Pb2Fe3O8 (C2/m)
functional: r2SCAN meta-GGA
E_f: -1.33 eV/atom

Cr2PtO8 (C2/m)
functional: r2SCAN+rVV10
E_f: -1.39 eV/atom

Na2Sn2Sb (P-1)
functional: r2SCAN meta-GGA
E_f: -0.15 eV/atom

BaHfF6 (Fm-3m)
functional: r2SCAN meta-GGA
E_f: -4.12 eV/atom

BiBaK (P-62m)
functional: r2SCAN meta-GGA
E_f: -0.88 eV/atom

ScBiSe3 (P2_1/m), no spin
functional: r2SCAN+rVV10
E_f: -1.17 eV/atom

SnF2 (P41212)
functional: HSE06 hybrid DFT
E_f: -2.29 eV/atom
experiment: SnF2 (C2/c): formation enthalpy = -672.1 kJ/mol (at 298 K, by solution calorimetry)

ZrCrCuSe4 (Cm)
functional: r2SCAN+rVV10
E_f: -0.97 eV/atom

SnICl (Pnma)
functional: r2SCAN+rVV10
E_f: -0.87 eV/atom

GaNbIr2 (P6_3/mmc)
functional: GGA-PBE
E_f: -0.48 eV/atom

IrHf2Ge (Pmmn)
functional: GGA-PBE
E_f: -0.82 eV/atom

Nb2NiO6 (P-31m)
functional: r2SCAN+U
E_f: -2.53 eV/atom